{"formula": "TiSnSSe3", "sg": "Cm", "xc": "r2SCAN", "remark": "doubtful: it includes the strain energy of another functional's geometry", "energy of formation [eV per atom]": -0.8}
{"formula": "LaRu2AsP", "sg": "I4mm", "xc": "PET-OMat-S (machine-learned potential)", "energy of formation [eV per atom]": -0.9}
{"formula": "Rb2PdHg2Cl8", "sg": "C2/m", "xc": "PBEsol", "volume [Å³ per atom]": 27, "measured": "volume = 27.85 Å³/atom (diffraction)"}
{"formula": "potassium calcium tin selenide (K2CaSnSe4)", "sg": "P2/m", "xc": "r2SCAN", "remark": "doubtful: the gap is so narrow that the bands may be inverted", "hole mass (harmonic mean over directions) [m_e]": 0.390}
{"formula": "La3Au3Sb2AsH3", "sg": "R3", "xc": "PET-MAD-S 1.6 (machine-learned potential)", "energy of formation [eV per atom]": -0.8}
{"formula": "intermetallic ScRh4In3", "sg": "Pmmm", "case": "+3% uniaxial strain parallel to [010]", "xc": "CHGNet 0.3.0 (machine-learned potential)", "energy relative to the unstrained cell [meV/atom]": 2.478, "uniaxial stress, positive in tension [GPa]": 1.566}
{"formula": "ordered V2CSn0.5Ge0.5", "sg": "P-6m2", "xc": "PBEsol", "volume [Å³ per atom]": 12}
{"formula": "Hg3Zn3SSe5", "sg": "P3m1", "case": "ε_biax = +2.4% in the (0001) plane", "xc": "LDA", "calculated band gap [eV]": 0.0}
{"formula": "intermetallic BaPtPb", "sg": "P2_13", "xc": "LAK", "remark": "doubtful: the average over energy may be far from the value at the Fermi level itself, and can even change the other way", "density of states within about 0.4 eV of the Fermi level [states/eV per atom]": 0.351}
{"formula": "CaMnSb2", "sg": "P4/nmm", "case": "+1.5% biaxial strain in the (001) plane", "xc": "r2SCAN", "volume [Å³ per atom]": 27}
{"formula": "ordered Sc3Sn0.5Ge0.5Se2", "sg": "C2/m", "xc": "SevenNet-l3i5 (machine-learned potential)", "bulk modulus [GPa]": 78}
{"formula": "AgNCO", "sg": "Cm", "xc": "RS-DDH+SOC", "calculated band gap [eV]": 4.8}
{"formula": "intermetallic MnCr2Co3", "sg": "C2/m", "xc": "HSE06", "density of states within about 0.2 eV of the Fermi level [states/eV per atom]": 0.562}
{"formula": "SbNS2Cl6", "sg": "Immm", "xc": "HSE06+D3", "calculated band gap [eV]": 3.0}
{"formula": "intermetallic NbNi2Al8", "sg": "Immm", "case": "ε_biax = +4.5% in the (100) plane", "xc": "HSE06", "volume [Å³ per atom]": 16}
{"formula": "lead lanthanum selenide (Pb3LaSe4)", "sg": "Cmmm", "xc": "r2SCAN", "volume [Å³ per atom]": 30}
{"formula": "ordered Cd0.6Zn0.4Se0.6Te0.2S0.2", "sg": "Cm", "xc": "PBEsol", "energy of formation [eV per atom]": -0.5}
{"formula": "intermetallic CuNi7Sn8", "sg": "P-3m1", "xc": "LDA", "remark": "doubtful: it includes the strain energy of another functional's geometry", "energy of formation [eV per atom]": -0.3}
{"formula": "TiCu3", "sg": "Fm-3m", "xc": "PET-OMAD-S (machine-learned potential)", "shear modulus (Hill average) [GPa]": 40.61, "Young's modulus (Hill average) [GPa]": 111.6, "elastic constant C11 [GPa]": 158.7, "elastic constant C12 [GPa]": 142.3, "elastic constant C44 [GPa]": 99.49, "Poisson's ratio (Hill average)": 0.374}
{"formula": "ZrNb3Pt8", "sg": "Immm", "xc": "r2SCAN", "density of states within about 0.4 eV of the Fermi level [states/eV per atom]": 0.373}
{"formula": "D019 Ni3Sn", "xc": "PET-OMat-S (machine-learned potential)", "volume [Å³ per atom]": 13, "measured": "volume = 12.89 Å³/atom (diffraction)"}
{"formula": "B4NP2As", "sg": "P3m1", "case": "at 2.5 GPa", "xc": "PET-MAD-S 1.6 (machine-learned potential)", "volume [Å³ per atom]": 11}
{"formula": "intermetallic OsMn2Al3", "sg": "P4/mmm", "xc": "SevenNet-0 (machine-learned potential)", "lowest optical phonon at the zone centre (negative if imaginary) [cm⁻¹]": -101.1}
{"formula": "intermetallic NbPt", "sg": "Pm-3m", "xc": "GAM", "density of states within about 0.2 eV of the Fermi level [states/eV per atom]": 1.598, "mean Fermi velocity [10⁵ m/s]": 3.773}